Computed values

BiSb3Te6 (#166), temperature: 600, bands: hse06, carriers: holes, doping: 19 by r²SCAN's bands fitted to HSE06's (with spin-orbit coupling) => band-gap energy of the bands employed, from HSE06 with spin-orbit coupling (SOC) 0.14 eV
SbTeI (R-3) by HSE06+D3 => total magnetic moment per atom 0.0 μB per atom
BiAlMoO6 (#33) by r²SCAN+U => total magnetic moment per atom 0.0 μB per atom
CsNa2Sn3Sb3 (P3m1), temperature: 600, bands: hse06, carriers: electrons, doping: 19 by r²SCAN's bands fitted to HSE06's (with spin-orbit coupling) => band-gap energy of the bands employed, from HSE06 with spin-orbit coupling (SOC) 0.23 eV
Sr3P2 (#122) by r²SCAN+rVV10 => calculated electronic band gap 0.3 eV
NdLuSc2O6 (#31) by HSE06 => HSE06 BTE lattice thermal conductivity κL in the best-conducting direction at room temperature 3.92 W/m-K
(1 1 4)-oriented Sc2CoGa2Al10 surface (#123), spin-paired calculation by PBEsol => E_vac − EF 4.3 eV
Mg6Cd2SeS7 (#115) by r2SCAN => calculated electronic band gap 2.4 eV
Y3CO (C2/m) by r2SCAN => energy above the convex hull of competing phases 21 meV atom⁻¹, crystal binding energy relative to isolated atoms 6.11 eV/atom, density of states at the Fermi level 0.39 per eV per atom
ZrTa2O7 (I-4m2) by r2SCAN => D_calc 6.72 g cm⁻³, energy above the convex hull of competing phases 16 meV atom⁻¹, crystal binding energy relative to isolated atoms 7.42 eV/atom
(1 1 -1)-oriented Ba4Sr3LaPt2 surface (#5) by r2SCAN => E_surf 0.4 J/m2
TcBr3 (Pmmn) by r²SCAN+rVV10 => mean atomic volume 27 Å3/atom [observed: volume 26.39 Å³/atom (149 K, diffraction)]